Computed values

Zr2InC MAX phase [P63/mmc], -3% uniaxial strain along [0001]
functional: r2SCAN
density of states within about 0.2 eV of the Fermi level: 0.280 states/eV per atom

tetragonal MoO2Se [P4/mmm]
functional: PBE
density: 4.712 g/cm³
mean distance to the nearest neighbour: 2.055 Å
lattice constant a: 3.776 Å
lattice constant c: 5.114 Å
mean distance from the Mo site to its 4 nearest neighbours: 1.888 Å

zinc blende cadmium sulfide [F-43m]
functional: PBEsol
volume: 24.8 Å³/atom
expt.: volume 24.81 Å³/atom (diffraction)

Ba2FeNbO6 [P4/mmm]
functional: PET-OMat-S (machine-learned potential)
remark: not the ground state
shear modulus (Hill average): 87.53 GPa
Young's modulus (Hill average): 217.0 GPa
elastic constant C11: 273.4 GPa
elastic constant C12: 89.09 GPa
elastic constant C13: 86.11 GPa
elastic constant C33: 195.4 GPa

monoclinic GeO8Si3 [C2/m], +0.75% isotropic strain within the (100) plane
functional: PBEsol
electron effective mass: 0.43 m_e

tetragonal PZT 50/50 [P4/mmm]
functional: MACE-MPA-0 (machine-learned potential)
elastic constant C44: 70.61 GPa

trigonal AsGaInSb [P3m1], -1.2% isotropic strain within the (0001) plane
functional: MACE-MPA-0 (machine-learned potential)
volume: 29.7 Å³/atom

Sc2In2Al3N7 [R3m], -2% biaxial strain in the (0001) plane
functional: PBEsol
volume: 10.0 Å³/atom

zinc-blende BeS [F-43m]
functional: PBEsol
computed smallest direct gap: 5.556 eV

hexagonal AgBaBi [P6_3/mmc], pressure: 0.5 GPa
functional: optB88-vdW
lowest optical phonon at the zone centre (negative if imaginary): 11.86 cm⁻¹

trirutile magnesium tantalate, ε_[001] = +0.8%, uniaxial
functional: PBE
hole mass (harmonic mean over directions): 1.823 m_e

rhombohedral cadmium chloride [R-3m]
functional: r2SCAN+rVV10
volume: 24.7 Å³/atom
expt.: volume 24.94 Å³/atom (diffraction)

tetragonal Ge6Si5Sn [P-4m2]
functional: PBE
hole mass (harmonic mean over directions): 0.101 m_e

Bi2Sb2S3Se3 [R3m], +1.5% uniaxial strain along [1-100], other dimensions held
functional: revPBE+D3
electron effective mass: 0.20 m_e

monoclinic Ge3Si2Sn [Cm]
functional: LDA
volume: 22.7 Å³/atom

trigonal As2Ga2InSb [P3m1]
functional: vdW-DF-C09
formation energy: -0.14 eV/atom

tetragonal Ba2BiNbO6 [P4/mmm]
functional: PBEsol
elastic constant C33: 236.3 GPa
elastic constant C44: 41.53 GPa
Poisson's ratio (Hill average): 0.282
longitudinal speed of sound in a polycrystal: 5.316 km/s
transverse speed of sound in a polycrystal: 2.930 km/s
elastic Debye temperature: 389.4 K

monoclinic Al2GaN4Sc [Pm], +1.5% isotropic strain within the (010) plane
functional: PBEsol
static dielectric constant: 10.8

L12 AuCu3 [Pm-3m]
functional: PBEsol
volume: 13.0 Å³/atom
expt.: volume 13.08 Å³/atom (diffraction)

B1 beryllium selenide
functional: PET-OMat-S (machine-learned potential)
bulk modulus: 67 GPa
expt.: BeSe (F-43m): bulk modulus 92.2 GPa

tetragonal GeMoSi [I4mm], +1.5% isotropic strain within the (001) plane
functional: r2SCAN
remark: doubtful
density of states within about 0.2 eV of the Fermi level: 0.080 states/eV per atom

Sc2SeTe2, nanosheet
functional: HSEsol
ionization potential: 5.56 eV

ScCu [Pm-3m], on the lattice of ScAg
functional: PBE
elastic constant C44: 28.49 GPa
Poisson's ratio (Hill average): 0.237
longitudinal speed of sound in a polycrystal: 4.154 km/s
transverse speed of sound in a polycrystal: 2.440 km/s
elastic Debye temperature: 295.1 K

rhombohedral CaFe4O8Zn [R3m]
functional: rigid-ion Morse (force field)
remark: without LO-TO splitting
highest zone-center phonon: 829 cm-1

L12-ordered Fe3Pt
functional: r2SCAN
magnetic moment: 2.29 μB/atom
expt.: saturation moment per atom 2.15 μB

CuI [P3m1], +2% biaxial strain in the (0001) plane
functional: HSE03
computed band gap: 2.76 eV
expt.: unstrained CuI (F-43m): band gap 3.1 eV (approximate value)

AgCuN [P63/mmc], started as P63mc
functional: PBEsol
computed band gap: 0.00 eV

titanium nitride
functional: GFN1-xTB (tight binding)
remark: without LO-TO splitting
highest zone-center phonon: 283 cm-1

orthorhombic AsMg3P [Pmm2], +3% isotropic strain within the (010) plane
functional: SevenNet-l3i5 (machine-learned potential)
energy relative to the unstrained cell: 13.89 meV/atom
mean in-plane stress, positive in tension: 3.082 GPa

Ni3PtSeTe3 [P3m1]
functional: PBEsol
volume: 17.9 Å³/atom

tetragonal BGaSb2 [P-4m2]
functional: PET-OMAD-S (machine-learned potential)
shear modulus (Hill average): 38.18 GPa
Young's modulus (Hill average): 96.76 GPa
elastic constant C11: 125.1 GPa
elastic constant C12: 28.59 GPa
elastic constant C13: 50.78 GPa
elastic constant C33: 113.1 GPa

rhombohedral Fe2HfO6Sr [R32]
functional: r2SCAN
formation energy: -2.44 eV/atom